Q: What does DD-RSH-CAM give for a palladium atom occupying a zirconium lattice site (Pd_Zr) in reidite (zirconium silicate) in No. 88 (1 out of 4)?
A: The calculated energy of the lowest unoccupied state relative to the highest occupied state is 4.009 eV.

Task: estimate the HSE result for the (11-20) surface of Cs5CuSb2 in No. 166 (slab thickness = 9.5 Å).
Answer: ionization potential 2.2 eV

Task: estimate the r2SCAN+rVV10 result for SrCuCrAs2 in No. 119.
Answer: magnetic moment 0.6 μ_B/atom

Q: What does vdW-DF2 give for the (100) surface of Fe2MnGeN in I4/mcm (5.1 Å film) (remark: not the ground state; doubtful: it includes the strain energy of another functional's geometry)?
A: The γ_surf is 0.8 J/m2.

Q: What does r²SCAN give for the (100) surface of baddeleyite-type hafnium oxide (slab thickness = 10.0 Å)?
A: The ionization potential is 7.5 eV.

Q: What does SevenNet-l3i5 (machine-learned potential) give for Ag substituting for Au in Be12Au in I4/mmm (1 in 4)?
A: The substitution energy E_sub is 0.4 eV.

Q: What does GGA-PBEsol give for a scandium atom occupying a zirconium lattice site (Sc_Zr) (3-fold site) in Zr3AlC2 MAX phase (16.7% Sc substitution)?
A: The mean density of states in a window of roughly ±0.4 eV centred on E_F is 0.402 states/eV per atom.

Q: What does HSE give for a neutral Cu-on-Ni antisite (next to 3 Al, 3 Cu and 6 Ni) in Ni2CuAl4 in R3m (28-atom cell, from the pure elements) (remark: doubtful: it includes the strain energy of another functional's geometry)?
A: The energy of formation is 0.1 eV.

Task: estimate the GAM result for an iron atom occupying a niobium lattice site (Fe_Nb) in cubic pyrochlore calcium pyroniobate (1 out of 8) (remark: doubtful: the moment doesn't fit the electron count, so bands are partly filled on this k-mesh).
Answer: net magnetic moment of the simulation cell (spin only) 3.335 μ_B and maximum local spin moment 2.736 μ_B

Q: What does r2SCAN+rVV10 give for a sheet of α-ZrNCl in Pmmn (1 layer)?
A: The directionally averaged hole effective mass (harmonic mean) is 0.484 m_e.

Task: estimate the HSE result for the (100) surface of CaRuB in No. 129 (slab thickness = 9.9 Å).
Answer: mean density of states in a window of roughly ±0.2 eV centred on E_F 0.378 states/eV per atom

Q: What does HISS give for the (010) surface of CaLa2Pt2PdSn3 in Amm2 (13.1 Å film)?
A: The calculated band gap is 0.0 eV.

Task: estimate the mBEEF result for a lead atom occupying an aluminum lattice site (Pb_Al) in Heusler ScAu2Al (1 out of 8).
Answer: mean density of states in a window of roughly ±0.4 eV centred on E_F 0.367 states/eV per atom

In experiments on ZnTe (F-43m), the band gap is 2.26 eV.
Q: What does r²SCAN give for ZnTe in P63mc?
A: The calculated band gap is 1.8 eV.

Task: estimate the DFT-LDA result for the (010) surface of MnFe3Co2 in No. 65 (slab thickness = 6.0 Å) (remark: doubtful: it includes the strain energy of another functional's geometry).
Answer: γ_surf 3.3 J/m2

Q: What does r²SCAN give for a (11-20) surface slab of WMoGe2 (roughly 10 Å in thickness, outermost Ge sites occupied by C)?
A: The work function φ is 3.9 eV.